Relaxed structures from a DFT study of W on Ba's site in BaTiO3 (R3m)

They can include metastable forms and reference structures, such as a clean host or a free molecule. Learned potentials proposed many of the starting structures, and made any amorphous part.

A periodic cell (Ba11O36Ti12W, charge +4), relaxed in r2SCAN with forces of up to 0.32 eV/Å left:
60
Lattice="-5.6797 6.5584 -4.6628 2.8399 8.198 4.6628 5.6797 6.5584 -4.6628" pbc="T T T"
W 0.647 13.091 -8.465
Ba -0.011 9.847 -6.987
O 2.747 9.892 -7.013
O 1.514 12.459 -6.927
O 0.131 14.575 -6.934
O -2.866 9.792 -6.837
Ti -2.741 8.187 -5.817
Ti 0.073 13.215 -5.471
O -0.027 11.469 -4.689
O -1.447 13.86 -4.671
Ba -0.004 6.561 -4.648
O -4.702 8.281 -4.552
O 1.309 9.04 -4.603
O 4.097 9.001 -4.615
Ba -2.812 11.473 -4.642
Ba 2.882 11.479 -4.605
O 4.202 13.929 -4.582
Ba -0.026 16.379 -4.595
O -1.543 9.02 -4.54
O 1.367 13.928 -4.468
O 2.818 16.394 -4.518
O -2.975 6.545 -4.432
Ti 0.098 9.799 -3.509
Ti 2.978 14.847 -3.485
Ti 5.603 9.835 -3.428
Ti -2.558 4.871 -3.339
O 4.691 5.964 -3.153
O -4.245 10.558 -2.366
Ba 5.644 13.114 -2.378
O -1.435 15.482 -2.37
O -1.342 5.656 -2.272
O 1.509 5.75 -2.268
Ba 2.904 8.146 -2.304
O 0.022 8.175 -2.288
O 1.41 10.63 -2.307
O 4.289 10.557 -2.284
O 4.211 15.573 -2.291
Ba 0.068 3.192 -2.245
Ba -2.685 8.304 -2.173
O 2.838 12.997 -2.208
Ba -0.056 13.127 -2.169
O -1.48 10.793 -2.101
O 1.362 15.56 -2.149
Ti -2.979 11.581 -1.292
Ti 0.189 6.596 -1.209
Ti 2.798 11.471 -1.189
Ti 5.798 16.295 -1.097
O 1.344 7.326 0.001
Ba 0.019 9.831 0.032
O 6.882 12.148 -0.047
O 1.361 12.264 0.043
O 5.524 14.714 -0.047
O 0.068 4.697 0.063
O 2.805 9.76 0.061
O 4.203 12.263 0.082
O -1.937 13.044 0.064
Ti 5.628 13.076 0.943
Ti 2.859 8.277 1.291
O 2.711 6.506 2.264
O 1.378 9.031 2.375

A periodic cell (Ba11O36Ti12W, charge +2), relaxed in r2SCAN with forces of up to 0.18 eV/Å left:
60
Lattice="-5.6797 6.5584 -4.6628 2.8399 8.198 4.6628 5.6797 6.5584 -4.6628" pbc="T T T"
O -1.458 12.24 -6.896
O 1.443 12.221 -6.911
O 1.388 17.14 -6.918
Ti -2.687 8.274 -5.86
Ti 2.68 8.283 -5.855
Ti 0.042 12.967 -5.834
O -1.45 9.009 -4.664
O 1.442 9.012 -4.654
O 4.303 8.967 -4.714
O -0.002 11.527 -4.675
O 1.39 13.965 -4.718
Ba -0.001 6.57 -4.633
Ba -2.849 11.458 -4.644
Ba 2.852 11.462 -4.633
O 4.222 13.954 -4.611
O 2.838 16.35 -4.579
O 1.413 18.826 -4.64
O -2.812 6.513 -4.543
O 2.811 6.526 -4.534
Ti -2.976 5.01 -3.557
Ti 2.847 14.759 -3.625
Ti 3.001 5.028 -3.534
Ti 0.003 9.826 -3.315
Ti 5.674 9.969 -3.326
O 5.678 8.044 -2.845
Ba 0.002 3.436 -2.424
Ba -2.873 8.194 -2.339
O 0.001 8.207 -2.305
Ba 2.873 8.188 -2.314
O -1.393 10.623 -2.317
O 1.392 10.623 -2.332
O 4.265 10.576 -2.273
O -2.834 12.98 -2.329
Ba -0.015 13.137 -2.305
O 2.822 13.057 -2.313
Ba 5.69 13.171 -2.273
O 1.354 15.539 -2.293
O 4.295 15.549 -2.283
O -0.02 17.947 -2.32
Ba 2.839 18.046 -2.344
O 5.693 17.951 -2.309
O -1.396 5.762 -2.249
O 1.389 5.778 -2.226
O -1.599 15.469 -1.895
Ti -0.023 6.484 -1.203
Ti -2.83 11.629 -1.122
Ti 2.83 11.627 -1.114
W -0.006 1.086 -0.429
O 1.364 2.409 -0.054
O 4.26 7.439 0.049
Ba 0.003 9.845 0.028
O -1.409 12.255 0.019
O 1.42 12.284 -0.01
O 4.231 12.289 -0.023
O -0.007 4.919 0.072
O 1.424 7.435 0.14
Ba 5.671 9.862 0.057
O 2.833 9.791 0.183
Ti 2.842 8.164 1.078
O 1.594 8.916 2.765

A periodic cell (Ba11O36Ti12W, charge +2), relaxed in r2SCAN with forces of up to 0.21 eV/Å left:
60
Lattice="-5.6797 6.5584 -4.6628 2.8399 8.198 4.6628 5.6797 6.5584 -4.6628" pbc="T T T"
Ba -0.029 9.805 -6.93
O 2.818 9.821 -6.892
O -1.42 12.257 -6.867
O 1.418 12.279 -6.931
O -2.916 9.787 -6.816
O -0.042 14.724 -6.802
Ti -0.02 13.105 -5.966
Ti -2.809 8.206 -5.835
O 4.355 8.835 -4.678
Ba 2.848 11.453 -4.667
O -1.532 8.992 -4.553
O 1.377 8.964 -4.582
O -0.002 11.387 -4.575
O 1.447 13.919 -4.567
O 4.233 13.919 -4.581
Ba -0.003 16.379 -4.639
O 2.846 16.388 -4.632
O -1.475 13.887 -4.513
O 1.384 18.667 -4.508
Ti -2.999 4.973 -3.525
Ti 0 9.866 -3.534
Ti 2.85 14.608 -3.529
Ti 5.658 9.911 -3.438
Ba 0.026 3.416 -2.417
Ba 2.863 8.166 -2.403
O 4.275 10.615 -2.387
O -1.399 5.761 -2.26
O 1.404 5.843 -2.299
Ba -2.891 8.181 -2.327
O -4.255 10.655 -2.344
O 1.414 10.656 -2.294
O -1.515 10.79 -2.26
Ba -0.073 13.133 -2.294
O 2.83 13.097 -2.293
Ba 5.681 13.093 -2.322
O -0.037 8.213 -2.231
O 4.248 15.535 -2.248
O 1.303 15.581 -2.25
Ti -0.009 6.58 -1.297
Ti 2.713 11.496 -1.196
Ti 5.609 16.431 -1.232
Ti -2.808 11.379 -0.991
O 2.893 9.827 -0.064
O 1.089 1.932 0.032
O 0.053 4.779 0.021
Ba 2.833 4.918 -0.006
Ba -0.025 9.816 0.009
O 1.46 12.232 -0.011
O 4.354 12.387 0.049
Ba 2.808 14.737 -0.001
O 6.089 14.692 -0.043
O 1.445 7.371 0.142
O -1.4 12.197 0.113
O 0.03 14.63 0.064
Ti 2.853 8.282 0.969
Ti 5.813 13.124 1.041
O 1.441 9.196 2.29
O 4.092 9.043 2.431
O 2.696 7.092 3.082
W 2.568 8.827 3.882

A periodic cell (Ba11O36Ti12W, charge +2), relaxed in r2SCAN with forces of up to 0.13 eV/Å left:
60
Lattice="-5.6797 6.5584 -4.6628 2.8399 8.198 4.6628 5.6797 6.5584 -4.6628" pbc="T T T"
O 1.028 12.534 -7.895
O -2.825 9.818 -6.946
O -1.458 12.236 -6.893
O 0.01 14.81 -6.905
O 2.842 9.801 -6.83
Ti 2.797 8.247 -5.805
Ti -2.942 8.198 -5.742
Ti -0.155 13.199 -5.614
O -1.334 9.018 -4.652
O 0.084 11.451 -4.689
O 1.457 13.878 -4.666
Ba 0.037 6.595 -4.631
O 1.561 8.946 -4.555
O -4.145 8.965 -4.611
Ba 2.839 11.476 -4.594
O 4.281 13.866 -4.607
O 2.908 16.307 -4.614
O 1.536 18.793 -4.601
O 3.276 6.492 -4.403
O 4.52 8.636 -4.427
W 5.15 6.847 -3.531
Ti -0.109 9.869 -3.507
Ti 2.759 14.81 -3.508
Ti 2.691 4.838 -3.391
Ti 5.693 9.989 -3.398
O -1.363 10.623 -2.402
O 1.498 15.55 -2.381
O -1.674 5.721 -2.326
O 1.403 5.694 -2.333
O -0.036 8.144 -2.264
Ba -2.836 8.246 -2.296
O 4.265 10.643 -2.312
O 7.077 10.654 -2.316
O -2.813 13.094 -2.304
Ba -0.007 13.128 -2.316
O -1.386 15.591 -2.296
Ba 2.844 18.011 -2.322
Ba -0.05 3.272 -2.249
Ba 2.652 8.294 -2.155
O 1.449 10.688 -2.235
O 2.861 13.066 -2.236
Ba 5.731 13.17 -2.221
O 4.354 15.54 -2.169
Ti 2.797 11.508 -1.206
Ti -2.816 11.663 -1.06
Ti -0.031 6.666 -1.037
O 0.197 14.737 -0.093
O -0.048 4.824 0.01
O 1.347 7.306 0.028
O 4.228 7.379 0.047
O -1.319 12.149 -0.049
O 4.322 12.327 0.046
Ba 2.789 4.928 0.067
Ba 0.002 9.834 0.053
O 2.86 9.816 0.105
Ba 5.682 9.881 0.054
O 1.45 12.3 0.07
Ti 0.102 13.204 0.99
Ti 2.829 8.318 1.388
O 1.445 9.017 2.347

A periodic cell (Ba25O78Ti26W, charge +3, atomic moments summing to 0.9 μB), relaxed in r2SCAN with forces of up to 0.12 eV/Å left:
130
Lattice="-2.8399 11.4772 -4.6628 -8.5196 -1.6396 -9.3255 -5.6797 6.5584 9.3255" pbc="T T T"
W -10.674 9.912 -13.145
O -9.899 4.1 -11.553
O -9.837 9.117 -11.58
Ti -11.336 9.861 -10.238
O -12.769 10.619 -9.361
O -8.457 3.159 -9.283
O -11.374 8.197 -9.328
Ba -8.487 8.191 -9.264
O -9.953 5.737 -9.229
O -9.985 10.651 -9.249
O -7.149 10.652 -9.248
O -14.167 13.1 -9.238
Ti -11.333 6.445 -8.175
Ti -8.533 1.698 -8.068
Ti -8.405 11.55 -8.136
O -8.366 -0.162 -7.059
O -9.84 2.355 -6.959
O -7.066 2.37 -7.021
Ba -8.501 4.908 -6.971
Ba -5.7 9.872 -7.007
O -11.319 4.903 -6.928
O -5.696 4.874 -6.898
O -12.792 7.401 -6.889
O -9.922 7.396 -6.911
O -7.13 7.39 -6.888
Ba -11.353 9.836 -6.931
O -8.544 9.799 -6.893
O -12.735 12.284 -6.927
O -9.968 12.309 -6.899
Ti -8.517 8.193 -5.905
Ti -11.332 13.132 -5.923
Ti -11.479 3.303 -5.76
Ti -5.581 3.324 -5.844
Ba -5.686 6.56 -4.658
O -4.382 8.932 -4.704
Ba -8.526 11.488 -4.658
O -5.776 11.45 -4.653
O -5.694 1.626 -4.579
Ba -8.501 1.657 -4.621
O -9.907 4.103 -4.565
O -7.136 4.095 -4.584
O -4.257 4.127 -4.598
Ba -11.352 6.562 -4.63
O -7.093 9.045 -4.552
Ba -14.182 11.448 -4.645
O -12.87 13.94 -4.617
O -9.938 13.95 -4.561
O -8.529 6.524 -4.549
O -12.771 9.029 -4.548
O -9.986 9.012 -4.534
O -11.365 11.44 -4.547
O -15.956 14.506 -4.505
Ti -5.679 9.895 -3.665
Ti -8.502 4.906 -3.585
Ti -11.347 9.853 -3.565
Ti -2.79 4.959 -3.548
Ti -14.003 14.697 -3.38
O -3.792 10.819 -2.802
O -12.768 5.663 -2.373
O -4.304 0.796 -2.315
Ba -11.386 3.311 -2.258
Ba -5.643 3.293 -2.313
Ba -14.192 8.18 -2.283
Ba -8.485 8.207 -2.316
Ba -2.842 8.223 -2.318
O -14.239 13.107 -2.301
Ba -11.284 13.101 -2.295
Ba -5.644 13.106 -2.316
O -12.758 15.523 -2.303
O -2.845 3.232 -2.241
O -8.517 3.255 -2.233
O -9.989 5.727 -2.169
O -7.054 5.773 -2.237
O -4.261 5.763 -2.233
O -5.612 8.217 -2.216
O -12.787 10.694 -2.224
O -9.861 10.652 -2.23
O -6.996 10.686 -2.221
O -8.483 13.068 -2.226
O -11.437 8.141 -2.139
Ti -5.649 6.58 -1.264
Ti -11.279 6.575 -1.158
Ti -14.156 11.429 -1.204
Ti -8.458 11.482 -1.245
Ti -2.718 1.69 -1.118
Ba -8.465 4.934 0.033
Ba -2.843 4.904 0.024
O -13.134 6.745 0.042
Ba -11.302 9.876 0.035
Ba -8.527 14.76 0.011
O -1.522 2.446 0.054
O -4.308 2.455 0.076
O -5.669 4.895 0.105
O -10.032 7.366 0.108
O -7.146 7.397 0.096
O -4.225 7.4 0.121
O -8.5 9.799 0.1
Ba -5.676 9.833 0.053
O -12.784 12.297 0.078
O -9.961 12.301 0.098
O -7.06 12.323 0.131
O -11.373 14.71 0.087
O -11.544 4.918 0.215
Ti -5.666 3.288 1.076
Ti -8.441 8.238 1.141
Ti -11.328 13.133 1.098
Ti -5.782 13.212 1.217
O -8.565 16.337 2.299
O -7.101 4.099 2.427
O -4.182 4.096 2.415
O -8.506 6.528 2.413
Ba -5.663 6.564 2.367
O -7.085 9.023 2.397
O -9.941 9.053 2.443
O -5.658 11.443 2.433
Ba -8.501 11.523 2.364
O -9.907 13.937 2.396
O -7.032 13.983 2.437
Ba -11.222 6.617 2.476
Ti -5.639 9.837 3.445
Ti -8.374 4.983 3.511
Ti -8.657 14.933 3.476
O -7.137 5.714 4.688
O -4.224 5.696 4.669
Ba -8.476 8.231 4.711
O -5.681 8.152 4.742
O -7.123 10.675 4.765
O -8.463 13.124 4.791
Ti -5.667 6.676 5.964
O -7.102 7.375 7.029

A periodic cell (Ba11O36Ti12W, charge +3, atomic moments summing to 0.9 μB), relaxed in r2SCAN with forces of up to 0.25 eV/Å left:
60
Lattice="-5.6797 6.5584 -4.6628 2.8399 8.198 4.6628 5.6797 6.5584 -4.6628" pbc="T T T"
O 1.09 12.512 -7.539
Ba 0.022 9.837 -6.992
O 2.768 9.904 -6.959
O 1.45 17.277 -6.901
Ti -0.102 13.159 -6.063
Ti -2.699 8.297 -5.843
O 0.047 11.429 -4.689
O 1.499 13.933 -4.678
O 2.797 6.537 -4.631
O -1.455 8.985 -4.614
O 1.36 9.021 -4.577
O 4.213 9.026 -4.623
Ba 2.873 11.464 -4.637
O 4.25 13.943 -4.566
Ba 0.012 16.385 -4.64
O 2.882 16.432 -4.621
O -4.33 8.888 -4.512
O -1.475 13.932 -4.473
O 1.384 18.86 -4.494
Ti 5.629 9.725 -3.631
Ti 0.099 9.891 -3.572
Ti 2.884 14.68 -3.563
Ba 0.127 13.059 -2.465
Ba 2.807 8.203 -2.355
Ba 0.048 3.227 -2.276
O -1.499 5.749 -2.277
O 1.331 5.752 -2.259
Ba -2.844 8.192 -2.328
O 1.405 10.65 -2.286
O 4.199 10.676 -2.255
O -1.479 10.761 -2.294
O 2.846 13.103 -2.27
Ba 5.708 13.089 -2.311
O 1.335 15.593 -2.292
O 4.25 15.597 -2.265
O 2.769 3.23 -2.231
O 4.138 5.778 -2.197
O -0.032 8.147 -2.218
O 5.558 8.258 -2.167
O -1.578 15.428 -1.884
O -2.836 13.36 -1.8
Ti 0.045 6.563 -1.225
Ti -2.867 11.32 -1.187
Ti 2.933 11.49 -1.213
Ti 5.727 16.246 -1.187
W -1.952 14.294 -0.34
Ba 2.823 4.903 0.016
Ba 0.003 9.824 -0.017
O -1.42 12.468 -0.002
O -0.096 14.681 -0.021
Ba 2.855 14.756 -0.007
O -0.005 4.83 0.073
O 1.439 7.343 0.119
O 2.874 9.793 0.125
O 1.411 12.281 0.089
O 4.262 12.293 0.051
Ti 2.796 8.216 1.077
Ti 5.732 13.138 1.069
Ti 0.203 12.978 1.252
O 1.326 9.08 2.34

A periodic cell (Ba11O36Ti12W, charge +3, atomic moments summing to 1 μB), relaxed in r2SCAN with forces of up to 0.40 eV/Å left:
60
Lattice="-5.6797 6.5584 -4.6628 2.8399 8.198 4.6628 5.6797 6.5584 -4.6628" pbc="T T T"
Ba 0.005 9.86 -6.989
O 2.889 9.742 -6.879
O 1.441 12.205 -6.888
O 0.005 14.654 -6.864
O 1.412 17.155 -6.883
O -1.505 12.229 -6.816
Ti -0.024 13.084 -5.963
Ti -2.722 8.248 -5.833
Ti 2.713 8.221 -5.836
O -2.825 6.443 -4.578
Ba -0.047 6.573 -4.638
O -4.367 8.77 -4.637
O 4.404 8.77 -4.618
O -1.473 8.96 -4.64
O 1.449 8.991 -4.603
Ba -2.847 11.433 -4.616
O 0.015 11.379 -4.561
Ba 2.868 11.485 -4.629
O -1.398 13.899 -4.559
O 1.487 13.913 -4.578
O 4.273 13.946 -4.589
Ba -0.036 16.331 -4.617
O 2.775 16.41 -4.562
O 2.725 6.469 -4.526
O 2.584 20.588 -4.437
Ti 2.786 14.779 -3.569
Ti -2.977 4.976 -3.532
Ti 0.129 9.898 -3.483
Ti 5.687 9.951 -3.367
Ti 2.677 5.104 -3.327
Ba -0.038 3.405 -2.387
Ba -2.875 8.14 -2.337
Ba 2.866 8.216 -2.294
O -1.38 10.539 -2.289
O 1.432 10.615 -2.294
O 4.281 10.576 -2.307
O -2.814 12.904 -2.291
Ba 0.042 13.128 -2.307
Ba 5.704 13.14 -2.268
O 1.39 15.528 -2.277
O 4.31 15.568 -2.259
O 0.011 17.948 -2.316
O -1.4 5.744 -2.234
O 1.387 5.71 -2.235
O 0.02 8.131 -2.243
O 2.888 13.053 -2.247
O -1.554 15.473 -2.089
Ti -2.581 11.406 -1.272
Ti -0.123 6.64 -1.161
Ti 2.853 11.588 -1.105
O -1.311 12.12 0.028
O 4.372 12.231 0.042
O 1.503 12.253 0.025
O 0.012 4.807 0.1
O 1.44 7.341 0.107
O 2.862 9.738 0.128
Ba 0.078 9.806 0.063
Ti 2.87 8.111 1.053
O 1.541 8.94 2.581
W 2.816 8.974 4.093

A periodic cell (Ba25O78Ti26W, charge +3, atomic moments summing to 1 μB), relaxed in r2SCAN with forces of up to 0.11 eV/Å left:
130
Lattice="-2.8399 11.4772 -4.6628 -8.5196 -1.6396 -9.3255 -5.6797 6.5584 9.3255" pbc="T T T"
O -9.942 4.183 -11.538
O -9.942 9.035 -11.508
Ti -11.378 9.868 -10.633
Ba -8.529 8.265 -9.284
O -8.522 3.208 -9.207
O -9.95 5.786 -9.203
O -11.354 8.199 -9.181
O -12.79 10.71 -9.194
O -9.881 10.72 -9.187
O -7.084 10.715 -9.187
O -14.184 13.134 -9.212
Ti -11.364 6.617 -8.226
Ti -8.535 11.536 -8.211
Ti -8.507 1.783 -8.031
Ba -8.518 4.993 -6.95
Ba -11.345 9.892 -6.974
O -9.938 2.472 -6.933
O -7.103 2.457 -6.938
O -11.336 4.928 -6.868
O -5.679 4.907 -6.862
O -12.807 7.421 -6.858
O -7.087 7.429 -6.878
Ba -5.659 9.928 -6.907
O -12.752 12.365 -6.874
O -9.955 12.366 -6.861
O -8.54 0.014 -6.825
O -9.889 7.451 -6.844
O -8.489 9.857 -6.835
Ti -11.391 3.367 -5.855
Ti -8.523 8.266 -5.859
Ti -11.393 13.187 -5.881
Ti -5.601 3.349 -5.832
Ba -8.508 1.677 -4.599
O -9.902 4.151 -4.558
O -7.129 4.157 -4.55
O -4.263 4.152 -4.553
Ba -11.341 6.631 -4.621
Ba -5.709 6.588 -4.62
Ba -14.159 11.519 -4.636
Ba -8.585 11.556 -4.62
O -15.531 13.855 -4.599
O -5.678 1.663 -4.539
O -8.514 6.583 -4.527
O -12.743 9.074 -4.544
O -9.924 9.084 -4.506
O -6.925 9.053 -4.521
O -3.193 10.756 -4.464
O -11.358 11.488 -4.526
O -5.83 11.52 -4.482
O -12.776 13.988 -4.538
Ti -8.514 4.959 -3.565
Ti -14.273 14.812 -3.598
Ti -2.844 5.029 -3.542
Ti -11.349 9.914 -3.537
Ti -5.885 10.095 -3.322
Ba -14.211 8.39 -2.366
Ba -5.712 3.345 -2.292
Ba -11.334 3.353 -2.295
Ba -8.524 8.242 -2.28
O -5.616 8.227 -2.255
Ba -2.83 8.308 -2.312
Ba -11.404 13.195 -2.297
Ba -5.686 13.206 -2.272
O -4.212 0.893 -2.208
O -8.521 3.314 -2.208
O -2.82 3.288 -2.181
O -10.022 5.794 -2.214
O -7.081 5.815 -2.199
O -4.287 5.791 -2.207
O -11.419 8.181 -2.17
O -12.81 10.727 -2.199
O -9.942 10.718 -2.175
O -7.165 10.683 -2.194
O -14.202 13.134 -2.192
O -8.526 13.122 -2.199
O -12.729 15.648 -2.179
O -4.342 10.687 -2.115
O -12.933 5.727 -2.025
Ti -5.666 6.63 -1.246
Ti -14.219 11.573 -1.223
Ti -3.008 1.762 -1.108
Ti -11.263 6.648 -1.123
Ti -8.648 11.621 -1.118
W -14.272 5.733 -0.529
Ba -8.529 4.967 0.041
Ba -2.849 4.998 0.037
Ba -8.527 14.814 0.015
O -1.305 2.28 0.076
O -7.056 2.538 0.136
O -4.233 2.542 0.116
O -11.333 4.899 0.123
O -5.677 4.946 0.133
O -12.947 7.165 0.106
O -10 7.417 0.116
O -4.233 7.432 0.12
O -7.149 7.456 0.123
Ba -11.375 9.911 0.054
Ba -5.685 9.885 0.084
O -7.07 12.338 0.097
O -12.739 12.365 0.145
O -9.926 12.355 0.13
O -8.55 9.841 0.154
O -11.334 14.776 0.157
Ti -5.646 13.153 1.065
Ti -5.768 3.4 1.163
Ti -8.479 8.279 1.158
Ti -11.421 13.23 1.171
O -8.459 16.325 2.329
O -7.086 4.159 2.444
Ba -11.387 6.571 2.372
Ba -5.688 6.625 2.355
Ba -8.516 11.529 2.376
O -7.083 13.923 2.397
O -4.216 4.177 2.467
O -8.526 6.581 2.46
O -9.972 9.061 2.472
O -7.105 9.062 2.462
O -5.671 11.468 2.459
O -9.917 14.047 2.569
Ti -8.336 14.788 3.339
Ti -5.652 9.89 3.448
Ti -8.572 5.005 3.465
Ba -8.512 8.262 4.734
O -7.065 5.829 4.8
O -4.23 5.826 4.766
O -5.67 8.226 4.83
O -7.156 10.763 4.788
O -8.576 13.199 4.812
Ti -5.665 6.576 5.743
O -6.988 7.396 7.259

A periodic cell (Ba11O36Ti12W, charge +4), relaxed in HSE06 with forces of up to 0.18 eV/Å left:
60
Lattice="-5.6797 6.5584 -4.6628 2.8399 8.198 4.6628 5.6797 6.5584 -4.6628" pbc="T T T"
Ba 0.011 9.858 -7
O 2.897 9.717 -6.856
O 1.445 12.19 -6.885
O 1.416 17.137 -6.875
O -1.491 12.206 -6.832
O -0.004 14.636 -6.833
Ti -0.047 13.06 -6.028
Ti -2.657 8.267 -5.865
Ti 2.664 8.239 -5.842
O -1.487 8.956 -4.658
Ba -0.061 6.58 -4.643
O -4.399 8.7 -4.623
O 4.428 8.725 -4.602
O 1.441 8.991 -4.595
Ba -2.847 11.436 -4.63
O 0.023 11.367 -4.555
Ba 2.874 11.503 -4.64
O -1.414 13.884 -4.553
O 1.521 13.933 -4.555
O 4.278 13.962 -4.577
Ba -0.05 16.323 -4.625
O 2.782 16.406 -4.558
O 2.726 6.453 -4.507
O 2.694 20.736 -4.416
Ti 2.802 14.792 -3.633
Ti 0.152 9.936 -3.491
Ti 2.628 5.109 -3.349
Ti 5.685 9.989 -3.322
Ba -0.063 3.442 -2.415
Ba -2.885 8.129 -2.364
Ba 2.866 8.22 -2.308
O -1.383 10.537 -2.3
O 1.431 10.616 -2.303
O 4.292 10.57 -2.294
O -2.827 12.872 -2.269
Ba 0.041 13.137 -2.326
Ba 5.698 13.152 -2.267
O 1.374 15.542 -2.271
O 0.001 17.931 -2.295
O 1.386 5.711 -2.232
O -1.372 5.762 -2.198
O 0.018 8.127 -2.23
O 2.893 13.034 -2.219
O 4.32 15.576 -2.235
O -1.594 15.449 -2.038
Ti -2.585 11.383 -1.318
Ti -0.13 6.671 -1.192
Ti 2.831 11.614 -1.126
W -0.016 0.867 -0.61
O -1.32 12.117 0.034
O 1.511 12.237 0.018
O 0.02 4.763 0.136
O 1.445 7.34 0.124
Ba 0.088 9.815 0.051
O 4.367 12.234 0.067
O 0.039 14.607 0.097
O 2.861 9.704 0.159
Ti 2.865 8.089 1.003
Ti -0.188 13.169 1.082
O 1.549 8.927 2.64

A periodic cell (Ba11O36Ti12W, charge +3, net moment 1 μB), relaxed in HSE06 with forces of up to 0.15 eV/Å left:
60
Lattice="-5.6797 6.5584 -4.6628 2.8399 8.198 4.6628 5.6797 6.5584 -4.6628" pbc="T T T"
Ba 0.007 9.85 -6.991
O 2.891 9.74 -6.865
O 1.439 12.184 -6.877
O 1.428 17.133 -6.874
O -1.501 12.217 -6.804
O 0.002 14.626 -6.831
Ti -0.057 13.06 -6.011
Ti 2.717 8.241 -5.856
Ti -2.711 8.277 -5.866
O -1.486 8.956 -4.657
Ba -0.067 6.589 -4.649
O -4.371 8.747 -4.635
O 4.413 8.787 -4.6
O 1.434 9.008 -4.593
Ba -2.854 11.443 -4.625
Ba 2.875 11.498 -4.632
O 4.282 13.963 -4.57
Ba -0.045 16.326 -4.637
O 2.704 6.48 -4.498
O 0.016 11.373 -4.547
O -1.407 13.903 -4.545
O 1.525 13.93 -4.547
O 2.781 16.405 -4.546
O 2.606 20.612 -4.434
Ti 2.794 14.795 -3.614
Ti 0.149 9.921 -3.508
Ti 2.629 5.119 -3.357
Ti 5.678 9.962 -3.38
Ba -0.05 3.407 -2.391
Ba -2.895 8.128 -2.379
Ba 2.874 8.227 -2.313
O -1.384 10.523 -2.293
O 1.435 10.62 -2.297
O 4.306 10.567 -2.306
O -2.807 12.862 -2.286
Ba 0.028 13.149 -2.315
Ba 5.714 13.154 -2.269
O 1.373 15.539 -2.267
O 0.017 17.939 -2.302
O 1.385 5.703 -2.23
O -1.369 5.76 -2.186
O 0.023 8.123 -2.229
O 2.902 13.035 -2.215
O 4.326 15.586 -2.228
O -1.57 15.473 -2.082
Ti -2.597 11.374 -1.33
Ti -0.13 6.667 -1.182
Ti 2.824 11.598 -1.133
O -1.301 12.099 0.034
O 1.529 12.233 0.022
O 0.026 4.791 0.134
O 1.457 7.352 0.129
O 2.871 9.727 0.13
Ba 0.09 9.806 0.053
O 4.393 12.242 0.071
O 0.035 14.591 0.112
Ti 2.876 8.132 1.027
Ti -0.195 13.15 1.095
O 1.519 8.958 2.593
W 2.807 8.979 4.097

A periodic cell (Ba11O36Ti12W, charge +2), relaxed in HSE06 with forces of up to 0.15 eV/Å left:
60
Lattice="-5.6797 6.5584 -4.6628 2.8399 8.198 4.6628 5.6797 6.5584 -4.6628" pbc="T T T"
O -1.225 12.336 -7.196
O 0.058 14.573 -7.203
Ba -0.067 9.845 -6.982
O -2.801 9.851 -6.991
O 1.553 12.227 -6.957
O 2.854 9.785 -6.92
Ti -3.066 8.134 -5.764
Ti 0.054 13.065 -5.606
O -1.296 13.858 -4.754
O 4.425 8.774 -4.651
O -4.148 9.052 -4.692
O 0.033 11.456 -4.68
O 1.441 13.903 -4.665
O 1.439 18.727 -4.695
O -2.785 6.548 -4.616
Ba -0.042 6.573 -4.62
O -1.322 9.028 -4.599
O 1.533 8.951 -4.638
Ba 2.837 11.462 -4.597
O 2.869 16.289 -4.578
W 4.776 7.074 -3.891
Ti -3.03 5.031 -3.532
Ti -0.164 9.815 -3.458
Ti 2.745 14.862 -3.466
Ti 5.736 10.039 -3.413
O 1.534 5.723 -2.353
O -1.355 10.627 -2.36
O 4.352 10.558 -2.364
O 1.472 15.511 -2.351
Ba -0.074 3.274 -2.301
O -1.336 5.756 -2.265
Ba -2.873 8.221 -2.307
O -0.01 8.18 -2.274
O -4.247 10.609 -2.328
O 1.46 10.694 -2.26
O -2.833 13.047 -2.3
Ba -0.079 13.146 -2.271
O 2.866 13.053 -2.263
Ba 5.65 13.155 -2.288
O -1.362 15.599 -2.3
O 4.271 15.552 -2.256
Ba 2.639 8.315 -2.102
Ti -0.165 6.607 -1.153
Ti 2.665 11.577 -1.162
Ti 5.512 16.494 -1.247
Ti -2.902 11.698 -1.1
O 0.013 4.859 0.033
Ba 2.819 4.955 0.026
O -1.363 7.314 0.012
Ba 5.618 9.83 0.027
Ba -0.065 9.857 0.004
O -1.391 12.259 0.047
O 1.454 12.282 0.01
O 4.301 12.318 0.049
O 5.973 14.711 0.023
O 1.478 7.377 0.105
O 2.863 9.793 0.107
Ti 5.505 12.972 1.243
Ti 2.647 8.3 1.253
O 1.391 9.018 2.288
